Computed values

According to r2SCAN meta-GGA, GeNbSe (P4/nmm) has a spectral bandwidth of optical hyperbolicity of 0.12 eV, a chroma in the L*a*b* color space of 4, a CIELAB L* of 71, a color coordinate a* of -3, a yellowness (b*) of -2 and a smallest eigenvalue of the plasma frequency tensor of 1.24 eV.
At the r2SCAN+rVV10 level, In₃CsSb₂Te₂ (I-4m2) shows a magnetic moment of 0.00 μB/atom.
At the optB88-vdW level, AlBiTe (Pnma) shows a heat of formation of -0.29 eV atom⁻¹.
According to MPB, on r2SCAN+rVV10 with the gap of HSE06, Li₂C₂ (lithium carbide) (Immm) has a lower wavelength bound of a waveguide's anomalous-dispersion regime of 760 nm.
According to r2SCAN meta-GGA, Be₁₂SiB₆ (P3m1) has a heat of formation of 0.02 eV atom⁻¹.
According to HSE06 hybrid DFT, NiNa₂C₄ (C2/m) has a magnetic moment of 0.00 μB/atom.
According to DD-r2SCANH, Co₂BeO₄ (Pnma) has a computed energy band gap of 3.20 eV.
According to DD-RSH-CAM with spin-orbit coupling, PdCaO₃ (Cmcm) has a computed excess of the smallest direct bandgap over the fundamental bandgap at the DD-RSH-CAM level of 0.01 eV.
At the r2SCAN meta-GGA level, Y2W3O12 (R-3c) shows a mean atomic volume of 21.9 Å³/atom.
At the Boltzmann equation in PET-MAD, on a structure that the potential relaxed and DFT didn't level, CuBe3BS5 (P1) (temperature: 300) shows an average phonon thermal conductivity at room temperature from Boltzmann transport with an ML potential of 16.03 W/(m K), a lattice thermal conductivity along the most conductive direction at room temperature from the Boltzmann transport equation with a machine-learned potential of 17.55 W/(m K), a lattice thermal conductivity along the least conductive direction at room temperature (BTE, machine-learned potential) of 14.86 W/(m K), a κL anisotropy (max/min) at room temperature from the phonon BTE with an ML potential of 1.18, an average isotopically pure lattice thermal conductivity at room temperature (BTE, machine-learning potential) of 16.25 W/(m K) and a MLIP-predicted mean relative line width of the phonon modes at room temperature from the Peierls-Boltzmann equation of 0.84 %.
At the r2SCAN meta-GGA level, KB₃Se₅ (Pna2₁) shows a heat of formation of -0.41 eV atom⁻¹.
At the r2SCAN meta-GGA level, Ca₂OBr₂ (P2₁/c) shows a modulus of rigidity (G) of 16 GPa and a modulus of elasticity in tension of 43 GPa.
At the r2SCAN+rVV10 level, the (20-25) surface of LiAl6Si (R-3m) shows a surface formation energy of 0.87 J m-2.
At the HSE06 hybrid DFT level, Sb₃O₆B (P6₃/m) shows a computed minimum direct energy gap of 4.72 eV, a computed band gap including spin-orbit coupling of 4.72 eV, a D_calc of 3.77 g/cm3 and a formation energy with respect to competing phases of 16 meV/atom.
According to r2SCAN meta-GGA, Ti₆Ge₂N₉ (P-3m1) has a polarization contrast in reflectance at 800 nm of 3 points.
At the HSE06 hybrid DFT level, Hf₃Ga₄Te₈ (R-3m) shows a D_calc of 6.99 g/cm3 and a formation energy with respect to competing phases of 193 meV/atom.
At the r2SCAN meta-GGA level, the (0001) surface of LuTaB4 (P6/mmm) shows a surface formation energy of 3.20 J m-2.
According to r2SCAN+U, Fe₂O₃ (ferric oxide) (Cmc2₁) has a mean atomic volume of 15.9 Å³/atom. Measurements on Fe2O3 (R-3c) find a volume of 10.06 Å³/atom (diffraction).
According to r2SCAN meta-GGA, HgBa₂F₆ (P2₁/c) has a magnetic moment of 0.00 μB/atom.
According to HSE06+D3, GaH₂P₃O₁₀·2H₂O (P2/c) has a computed energy band gap of 7.51 eV.
At the r2SCAN+rVV10 level, the (11-20) surface of CsTaBr6 (R-3) shows a surface formation energy of 0.14 J m-2.
At the DD-r2SCANH with spin-orbit coupling level, Sn₂MgF₆ (Pmn2₁) shows an Eg^dir − Eg (DD-r2SCANH) of 0.09 eV.
According to r2SCAN meta-GGA, V₇Nb₂Ta₂Ge (P-3m1) has a K0 of 197 GPa.
According to r2SCAN meta-GGA, Hg₃Tl₂S₄ (C2/c) (carriers: holes, per-atom: 0.05) has a r2SCAN superconducting transition temperature at a doping of 0.05 holes per atom of 4.8 K, a superconducting critical temperature Tc at a hole doping of 0.05 per atom (anisotropic theory, r2SCAN) of 4.9 K, a r2SCAN electron-phonon coupling constant λ at a doping of 0.05 holes per atom of 1.20 and an Allen–Dynes log-average phonon frequency (0.05 holes/atom, r2SCAN) of 4.6 meV.
At the HSE06 hybrid DFT level, Pb₃As₄O₉ (R3m) shows a computed minimum direct energy gap of 3.60 eV, a computed band gap including spin-orbit coupling of 3.34 eV, a D_calc of 6.03 g/cm3 and a formation energy with respect to competing phases of 39 meV/atom.
According to a photodiode's simulation (drift-diffusion, with HSE06's gap and AMSET on r2SCAN's bands), AlAuLi₂As₂ (I-42d) (wavelength: 780, thickness: 2500, diameter: 30, bias: 5, gap: HSE06, bands: semilocal) has a photodiode f_3dB of 17.07 GHz, a photodiode quantum efficiency (QE) at 780 nm of 100 %, a product of 3 dB bandwidth and QE of 17.07 GHz and a photocurrent density at saturation of 2267.5 A/cm².
At the r2SCAN meta-GGA level, CuRhMg₄ (P4/nbm) (spin-orbit: if heavy) shows a phonon-limited resistivity at room temperature along the most conductive direction (r2SCAN, with any spin-orbit correction) of 11.94 micro-ohm cm, a resistivity anisotropy ρ_max/ρ_min (r2SCAN, with any spin-orbit correction) of 1.87, a phonon contribution to the resistivity at 77 K from Ziman's formula with the r2SCAN functional and any spin-orbit coupling (SOC) correction of 2.16 micro-ohm cm, a d ln ρe-ph/dT at room temperature (r2SCAN, SOC-corrected where applicable) of 0.367 % per K, a r2SCAN Drude scattering time τ of electrons at room temperature, including any SOC correction of 26.5 fs and a r²SCAN intraband plasma frequency with spin-orbit coupling correction, if any of 3.62 eV.
At the r2SCAN+rVV10 level, a (100) slab of spinel magnesium scandium sulfide (remark: may be polar) shows a surface formation energy of 0.96 J m-2.
According to r2SCAN+rVV10, Ga₃OBr₅ (P-1) has a modulus of rigidity (G) of 6 GPa and a modulus of elasticity in tension of 16 GPa.
At the Boltzmann equation in r2SCAN level, Th₂BiLa₂O₃NTe (Pm) (temperature: 300) shows a r2SCAN BTE lattice thermal conductivity at room temperature, averaged over x, y and z of 5.33 W/(m K), a r2SCAN phonon thermal conductivity κph in the direction of poorest heat conduction at room temperature of 1.91 W/(m K), a lattice thermal conductivity anisotropy κ_max/κ_min at room temperature (r2SCAN) of 4.2, a r2SCAN average phonon linewidth-to-frequency ratio at room temperature of 1.4 % and a relative coherence contribution to the lattice thermal conductivity at room temperature (BTE, r2SCAN) of 6.00 %.
At the r2SCAN meta-GGA level, TiAlLaBa₃O₈ (Pc) (temperature: 300) shows a c-axis lattice thermal conductivity at room temperature from the Boltzmann transport equation with r2SCAN of 1.17 W/(m K).
At the GGA-PBEsol level, SnBi₂AgTlSe₂S₃ (R3m) (carriers: holes, per-atom: 0.05) (remark: the doped crystal may be unstable) shows a Tc at a hole doping level of 0.05 per atom of 21.7 K, a superconducting Tc from an anisotropic calculation at a hole concentration of 0.05 per atom of 21.3 K, a λ at 0.05 holes/atom of 2.07 and a logarithmically averaged phonon frequency ωln for hole doping of 0.05 per atom of 10.3 meV.